| crystal | space group | system | theory | remark | computed lowest direct bandgap [eV] | experiment |
|---|---|---|---|---|---|---|
| YScLa2O6 | P-3m1 | - | HSE06 | - | 3.549 | - |
| alpha-quartz SiO2 | P3221 | uniaxial ε_[0001] = +2.25%, ε⊥ = 0 | PBE | - | 6.014 | unstrained SiO2 (P42/mnm): optical gap 8.75 eV (single crystal, 290 K, optical absorption threshold) |
| ordered Na0.5Li0.5Ta0.5Nb0.5O3 | R3 | - | HSE06@PBE | - | 5.083 | - |
| Li6GeWS8 | P-42m | - | HSE06 | doubtful: the step to a band edge, which was taken from another method's bands, may not hold here | 0.735 | - |
| InBN2 | P3m1 | - | HSE06@PBE | - | 1.908 | - |
| AlB3N4 | Pmm2 | at 4.5 GPa | PBE+D3 | - | 2.650 | - |
| B6N5P | Cm | under biaxial strain of -2.4% in the (001) plane | HSE06@PBE | - | 2.901 | - |
| KAlMo2O8 | P-3m1 | at 3 GPa | PBEsol | - | 3.944 | - |
| SD-Li2PNO2 | - | under biaxial strain of +3% in the (010) plane | r2SCAN | - | 6.196 | - |
| C | Fd-3m | +0.75% biaxial strain in the (111) plane | GW (G0W0@PBE) | - | 7.182 | unstrained C (diamond, Fd-3m): smallest direct gap 7.3 eV (298 K) |
| wurtzite AlAs | P63mc | - | PBEsol | - | 1.703 | AlAs (F-43m): smallest direct gap 3.0 eV (298 K) |
| SiC | P3m1 | under biaxial strain of +3% in the (10-10) plane | r2SCAN | - | 3.182 | unstrained SiC (cubic, F-43m): smallest direct gap 6.0 eV (300 K) |